anti-CdI2-type Ta2C, (10-10) plane strained biaxially by -4.5%
functional: r²SCAN
remark: doubtful
mean Fermi velocity: 4.512 10⁵ m/s

Cd3SnS4 [Pm]
functional: WC
hole mass (harmonic mean over directions): 0.875 m_e

SnTiZrS6 [R-3], ordering with R-3 symmetry, 100% of pairs unlike
functional: r2SCAN+D3(BJ)
calculated band gap: 0.57 eV

Zr2HfO [C2], pressure: 6 GPa
functional: CHGNet 0.3.0 (machine-learned potential)
volume: 17.1 Å³/atom

delafossite AgInO2 [R-3m], applied [1-100]–[11-20] shear of +3.38%
functional: HSE
mean distance to the nearest neighbour: 2.104 Å
shortest distance from Ag to its first shell of neighbours: 2.083 Å
longest distance from Ag to its first shell of neighbours: 2.083 Å

BeSiSb2 [Aem2]
functional: TM
energy relative to the I-42d order: 25.16 meV/atom

C12H8AgN5Se3 [C2]
functional: r2SCAN+D3(BJ)
calculated smallest direct gap: 0.732 eV

Al3Ni2 [I4/mmm]
functional: r²SCAN
formation energy: -0.53 eV/atom
measured: Al3Ni2 (δ, P-3m1): formation enthalpy = -282.6 kJ/mol

NiTiSb2O8 [Cmmm]
functional: r²SCAN
formation energy: -2.01 eV/atom

PdAu4Ag3 [I4/mmm], +1.2% biaxial strain in the (001) plane
functional: SevenNet-l3i5 (machine-learned potential)
volume: 17.8 Å³/atom

SnSrO3 [Imma], under uniaxial strain of +3.6% in the [010] direction, other dimensions fixed
functional: PBEsol+D3(BJ)
remark: doubtful
hole mass (harmonic mean over directions): 1.786 m_e

W5Nb3 [Im-3m], (001) plane strained biaxially by -3.6%
functional: GGA-PBEsol
volume: 15.6 Å³/atom

ordered Ga0.625Al0.375As [Cm]
functional: r²SCAN
shortest distance from As to its first shell of neighbours: 2.449 Å
longest distance from As to its first shell of neighbours: 2.468 Å

SbNO2F6 [Cmmm]
functional: rev-vdW-DF2
median energy of the optical transitions: 9.242 eV

CuCa4O5 [I4/m]
functional: MACE-MPA-0 (machine-learned potential)
volume: 13.3 Å³/atom

Ru2PtAl3 [P4/mmm]
functional: r²SCAN
density: 9.772 g/cm³
mean distance to the nearest neighbour: 2.566 Å
lattice constant a: 3.019 Å
lattice constant c: 8.912 Å
mean distance from the Ru site to its 8 nearest neighbours: 2.567 Å

InCs2I5 [P4/mmm]
functional: DD-r2SCANH
calculated smallest direct gap: 2.917 eV

ZrRuCo4 [F-43m], +1% biaxial strain in the (001) plane
functional: GGA-PBEsol
magnetic moment: 1.06 μB/atom

Hf2MgN [R3m]
functional: r²SCAN
density: 9.581 g/cm³
mean distance to the nearest neighbour: 2.464 Å
lattice constant a: 3.217 Å
lattice constant c: 22.94 Å
shortest distance from Mg to another atom: 3.182 Å

NiPd2WGe2 [P-4m2]
functional: GGA-PBEsol
volume: 14.6 Å³/atom

Fe3B [Pnma], +1% uniaxial strain along [001]
functional: HSE
magnetic moment: 1.99 μB/atom

tetragonal TiCaO3 [I4/mcm], under uniaxial strain of +0.8% in the [100] direction
functional: PET-OMAD-S (machine-learned potential)
volume: 11.1 Å³/atom
measured: unstrained TiCaO3 (I4/mcm): volume = 11.76 Å³/atom (298 K, diffraction)

Ga3InBP5 [R3m]
functional: r²SCAN
formation energy: -0.28 eV/atom

C6H2B2Cl2Se4 [P-1], pressure: 2 GPa
functional: GW (G₀W₀@r2SCAN)
calculated smallest direct gap: 4.589 eV

SnPtCa2 [Cmc2_1]
functional: r²SCAN
density of states within about 0.2 eV of the Fermi level: 0.296 states/eV per atom

Au2GeSe3 [Cmc21], +0.75% biaxial strain in the (100) plane
functional: r2SCAN+D3(BJ)
hole mass (harmonic mean over directions): 0.747 m_e
energy relative to the unstrained cell: 0.375 meV/atom
mean in-plane stress, positive in tension: 0.327 GPa

ZnS [P3m1], (10-10) plane strained biaxially by +1%
functional: GGA-PBEsol
hole mass (harmonic mean over directions): 0.410 m_e
energy relative to the unstrained cell: 1.363 meV/atom
mean in-plane stress, positive in tension: 1.372 GPa
measured: unstrained ZnS (phase not stated): hole mass = 0.57 m_e (average weighted mass)

Sn2S3Se [Pm]
functional: HSE06@PBE
calculated band gap: 1.73 eV

C6H6S6 [P2_1/c]
functional: HSE06+D3
calculated band gap: 3.54 eV

SnZnS [P3m1]
functional: GGA-PBEsol
formation energy: -0.25 eV/atom

CeOI2 [R3m]
functional: rev-vdW-DF2
bulk modulus: 39 GPa

MoNb2Ge2Si4 [C2], pressure: 6 GPa
functional: GGA-PBEsol
reflectance at 589 nm: 51.97 %
refractive index at 589 nm: 4.979
extinction coefficient at 589 nm: 2.391
refractive index at 193 nm: 1.994
extinction coefficient at 193 nm: 3.556